{"compound": "ReWCr10", "space_group": "P-1", "system": "+2% biaxial strain in the (001) plane", "method": "DFT-PBEsol", "average volume per atom [Å³/atom]": 12.2}
{"compound": "CO₂", "space_group": "No. 166", "method": "PET-OMat-S+D3(BJ) (machine-learned potential)", "average volume per atom [Å³/atom]": 15.5, "experiment": "CO2 (Pa-3): volume 14.82 Å³/atom (150 K, diffraction)"}